Computed values

Compound, Space group, Case, Functional, Cell volume per atom [Å³/atom], expt.
bixbyite diindium trioxide, -, ISPIN = 1, r2SCAN, 13.1, In2O3 (Ia-3): volume = 12.94 Å³/atom (diffraction)
Y2RhGa8, P4/mmm, -, r2SCAN, 18.4, -